PBE+D3(BJ) predicts that WSSe (space group R3m) has a cell volume per atom of 19 A^3/atom.
PBEsol predicts that Zn substituting for Li in LiSr4Mg (space group I422) (1 in 4) has a DOS within ~0.4 eV of E_F of 1.127 states/eV per atom.
r2SCAN predicts that the (010) surface plane of ordered Hf₀.₅Ti₀.₅Si₂ (space group Amm2) (3.6-Å-thick slab) (remark: doubtful: it includes the strain energy of another functional's geometry) has a surface energy of 2.1 J/m^2.
PBEsol predicts that the (100) surface plane of ordered In₀.₅Ga₀.₅P (space group Pmn2₁) (8.0-Å-thick slab) has an average nearest-neighbour interatomic distance of 2.374 Å, a geometric slab thickness excluding atomic radii of 6.648 Å and a separation of the closest pair of atoms of 2.299 Å.
TPSS gives Mg₂SiGeO₆ (space group Cm) (remark: doubtful: it includes the strain energy of another functional's geometry) an excess enthalpy over a mechanical mixture of C2/m MgGeO₃ and C2/m MgSiO₃ of 15.76 meV atom⁻¹.
LDA predicts that KMo₃Te₃ (space group P6₃/m) has a theoretical bandgap energy of 0.0 eV.
r²SCAN+rVV10 predicts that the (001) surface plane of body-centered cubic Mo (6.3-Å-thick slab) has a DOS within ~0.2 eV of E_F of 1.302 states/eV per atom.
PBE gives C54 TiGe2 (space group Fddd) a cell volume per atom of 16 A^3/atom. In experiments on it, the volume is 15.97 Å³/atom (diffraction).
SevenNet-l3i5 (machine-learned potential) predicts that Nb₂Cr₂CN (space group P4mm) has a formation energy per atom of -0.5 eV/atom.
MACE-MPA-0 (machine-learned potential) gives Nb5SiC6 (space group P31m) a bulk modulus B_0 of 228 GPa.
PBEsol predicts that a neutral N vacancy defect (Vac_{N}) (site 2 of 2) in beta-Ge₃N₄ (space group P6₃/m) (28-atom simulation cell) (remark: doubtful) has a total magnetization of the cell of 0.485 μB and a maximum local spin moment of 0.040 μB.
PBEsol gives a neutral Ga vacancy defect (Vac_{Ga}) in ordered Ga₀.₅Al₀.₅Sb (space group P3m1) (relative to the pure elements, supercell of 36 atoms) (remark: doubtful) a defect formation energy of 2.1 eV.
PBEsol gives a Fe dopant on a Co site (Fe_{Co}) (next to 6 Co) in Ti₃Mo₃Co₇ (space group R3m) (14.3% Fe-doped) an a-axis length of 4.692 Å, a unit cell dimension c of 25.18 Å, a mean distance between the dopant and its 6 nearest neighbours of 2.344 Å and a relative change in volume per atom of 0.182 %.
LDA predicts that the (001) surface plane of rutile HfO₂ (4.8-Å-thick slab) has a theoretical bandgap energy of 2.5 eV. In experiments on bulk HfO2 (monoclinic, P21/c), the band gap is 5.7 eV.
PBE predicts that Ta₂NbMoCo₁₂ (space group Imm2) has an excess enthalpy over a mechanical mixture of P6̄m2 TaNbCo₆ and P6̄m2 TaMoCo₆ of -1.443 meV atom⁻¹.
PBEsol predicts that the (112̄0) surface plane of PbSnSSe (space group R3m) (8.4-Å-thick slab) has a conduction band minimum below the vacuum level of 3.6 eV.
r²SCAN+D3(BJ) predicts that a sheet of In2TeSe (space group R3m) (3 layers) has a hole effective mass (harmonic mean over directions) of 2.048 m_e.
PBEsol gives CaMgZn₂Sn₂Se₈ (space group C2) a formation energy per atom of -0.7 eV/atom.
PBEsol predicts that the (010) surface plane of RhCoPt₂ (space group C2/m) (8.1-Å-thick slab) has a vacuum work function of 5.0 eV.
PBE gives the (112̄0) surface plane of In₂Ga₂AlAs₅ (space group R3m) (4.2-Å-thick slab) an average nearest-neighbour interatomic distance of 2.487 Å, a geometric slab thickness excluding atomic radii of 2.930 Å and a separation of the closest pair of atoms of 2.419 Å.
PBEsol gives a neutral As vacancy (site 2 of 3) in In5PAs3Sb (space group Cm) (30-atom cell) (remark: doubtful) a total magnetization of the cell of 0.241 μB and a maximum local spin moment of 0.012 μB.
PBEsol predicts that a neutral Hf vacancy defect (Vac_{Hf}) in HfZrCN (space group R3m) (28-atom simulation cell) has a DOS within ~0.4 eV of E_F of 0.171 states/eV per atom.
PBEsol predicts that SnSiC2 (space group P3m1) has a theoretical widest DOS gap near the Fermi level E_F of 0.929 eV and a theoretical occupied-unoccupied gap of 0.929 eV.
r²SCAN+rVV10 predicts that InGaZnO₄ (space group R3m) has a cell volume per atom of 12 A^3/atom.